formula & symmetry & case & method & remark & result & measured \\
\hline
In2SbAs & P-4m2 & - & HSEsol & doubtful: it includes the strain energy of another functional's geometry & energy of mixing from InAs and InSb in the F-43m structure 23.72 meV/atom & - \\
Zn$_7$Hg$_2$S$_3$Te$_6$ & Cm & - & PET-OMat-S (machine-learned potential) & - & shear modulus (Hill average) 20.45 GPa; Young's modulus (Hill average) 53.23 GPa; highest zone-centre vibration of the computed cell 281.1 cm⁻¹; energy of mixing from Hg3STe2 and Zn3STe2 in the P3m1 structure 6.589 meV/atom; Poisson's ratio (Hill average) 0.302; longitudinal speed of sound in a polycrystal 3.551 km/s & - \\
Li3PS2Se2 & C2 & neutral Se vacancy, 32-atom cell & RPBE & - & calculated widest gap near the Fermi level 2.119 eV; calculated gap between filled and empty levels 2.119 eV & - \\
alpha-PbO2-type SnO$_2$(001) surface & - & 10.6 Å thin film & PBE & - & mean distance to the nearest neighbour 2.046 Å; distance between the film's outermost nuclei 9.888 Å; shortest distance between two atoms 1.996 Å & - \\
Ca$_2$Pb$_3$SnSb$_2$ & P-4m2 & - & PET-OMat-S (machine-learned potential) & - & volume 29.4 Å³ per atom & - \\
Hf$_2$Se$_3$Te & P-3m1 & - & optB88-vdW & doubtful: it includes the strain energy of another functional's geometry & energy of formation -1.27 eV per atom & - \\
ZrTa$_2$Si$_6$ & C222 & $\mathrm{V_{Ta}}^{×}$, supercell size: 36 atoms, reference: pure elements & vdW-DF & doubtful: it includes the strain energy of another functional's geometry & defect formation energy 3.40 eV & - \\
Cd$_3$ZnSe$_4$ & P-43m & - & PBE & - & calculated widest gap near the Fermi level 0.620 eV; calculated gap between filled and empty levels 0.620 eV & - \\
Zr$_2$Si$_3$Ge(100) surface & C2 & 9.0 Å thin film & PBE & - & density of states within about 0.2 eV of the Fermi level 0.477 states/eV per atom & - \\
In$_3$P$_2$As & Imm2 & - & PBEsol & - & shear modulus (Hill average) 30.34 GPa; Young's modulus (Hill average) 78.42 GPa; Poisson's ratio (Hill average) 0.292; Vickers hardness (empirical estimate) 4.581 GPa; longitudinal speed of sound in a polycrystal 4.517 km/s & - \\
Li$_4$Zn$_4$AsP$_3$ & P-43m & $\mathrm{Sn_{As}}$, 1/4 substitution & PBE & - & lattice constant a 5.830 Å; mean distance from the doped site to its 8 nearest neighbours 2.630 Å; change in volume per atom 1.452 % & - \\
WMoRu6 & P-6m2 & neutral Ru vacancy (site 2 of 2), 24-atom cell & RPBE & - & density of states within about 0.4 eV of the Fermi level 1.011 states/eV per atom & - \\
TiMo$_2$Co$_2$Si$_3$ & Cmcm & - & SevenNet-l3i5 (machine-learned potential) & - & shear modulus (Hill average) 65.52 GPa; Young's modulus (Hill average) 177.6 GPa; highest zone-centre vibration of the computed cell 480.4 cm⁻¹ & - \\
TaPbS$_2$ & P6$_3$/mmc & $\mathrm{Ta_{i}}^{×}$, supercell size: 32 atoms, reference: pure elements & PBEsol & doubtful & defect formation energy 2.29 eV & - \\
HfZrCN & R3m & - & PBE & - & density of states within about 0.2 eV of the Fermi level 0.234 states/eV per atom; mean Fermi velocity 8.648 10⁵ m/s & - \\
Sb2S3 & Pnma & sheet, 2 layers & HSE06@PBE & - & calculated smallest direct gap 1.977 eV & bulk Sb2S3 (Pnma): smallest direct gap 1.72 eV (single crystal, direct, optical absorption) \\
Sn$_2$S$_3$Se & P3m1 & $\mathrm{Bi_{S}}$ (site 2 of 6), 5.56% Bi-doped & LDA & doubtful: the moment doesn't fit the electron count, so bands are partly filled on this k-mesh & net spin moment of the cell 1.189 μB; largest spin moment on one atom 0.252 μB & - \\
Hf$_6$CN$_5$(100) surface & C2/m & 20.3 Å thin film & AM05 & - & density of states within about 0.2 eV of the Fermi level 0.255 states/eV per atom & - \\
WTeO6 & R-3 & Nb substituting for W, under +1% of biaxial strain in the (0001) plane (on the ordered crystal's own axes), 1 in 4 & r²SCAN+rVV10 & doubtful: it includes the strain energy of another functional's geometry & substitution energy -0.06 eV & - \\
GeBi4Te7 & P-3m1 & - & rev-vdW-DF2 & - & lattice constant a 4.389 Å; lattice constant c 23.98 Å & a = 4.36, c = 23.92 Å (powder XRD) \\
Al$_2$InGaAs$_2$Sb$_2$ & Pmm2 & - & PBEsol & - & bulk modulus 57 GPa & - \\
W$_2$MoSi$_6$(001) surface & C222 & 19.8 Å thin film & PBEsol & - & surface energy 2.25 J/m² & - \\
RbWO$_3$ & Pm-3m & - & PBEsol & - & density of states within about 0.4 eV of the Fermi level 0.203 states/eV per atom & - \\
AgCrTe$_2$(11-20) surface & R3m & 4.1 Å thin film & LDA & - & work function 5.04 eV & - \\
Ti$_2$SiGeO$_8$ & Immm & $\mathrm{V_{Ti}}^{×}$, supercell of 36 atoms & PBEsol & doubtful: the moment doesn't fit the electron count, so bands are partly filled on this k-mesh & net spin moment of the cell 2.855 μB; largest spin moment on one atom 0.547 μB & - \\
rocksalt SnSe(001) surface & Fm-3m & 11.9 Å thin film & SevenNet-l3i5 (machine-learned potential) & - & surface energy 0.10 J/m² & - \\
ZnO & P42/mnm & (100) surface, 11.0 Å film & r²SCAN+D3(BJ) & - & surface energy 0.94 J/m² & - \\
tetragonal WO$_3$ & P4/ncc & $\mathrm{N_{O}}$ (next to 1 W), 8.33% N-doped & PBE & - & net spin moment of the cell 1 μB; largest spin moment on one atom 0.530 μB & - \\
orthorhombic SiSe$_2$ & Ibam & $\mathrm{Se_{i}}^{×}$, Se-rich chemical potentials, 36 atoms per supercell, biaxial ε$_∥$ = +1.5% in (100) & r²SCAN+rVV10 & doubtful: it includes the strain energy of another functional's geometry & defect formation energy 0.67 eV & - \\
Sr$_6$Ca$_5$La$_3$ & Pm & - & PBEsol & - & density 3.119 g/cm³; mean distance to the nearest neighbour 3.863 Å; lattice constant a 6.884 Å; lattice constant b 3.893 Å; lattice constant c 22.81 Å; β of the conventional cell 95.39 ° & - \\
HfTiSi4 & Amm2 & - & AM05 & doubtful: it includes the strain energy of another functional's geometry & energy of formation -0.70 eV per atom & - \\
BaRu$_2$P$_2$ & I4/mmm & - & PBEsol & - & volume 19.3 Å³ per atom & - \\